monoclinic In3Se2S [Cm] by HSE06@PBE => computed energy gap 1.10 eV
SnO [Pmn21], sheet, 3 layers by HSE06@PBE => computed energy gap 2.53 eV; vs experimental value: SnO (P4/nmm): optical gap = 4.2 eV (nanostructure, 1 layer, electron energy-loss onset)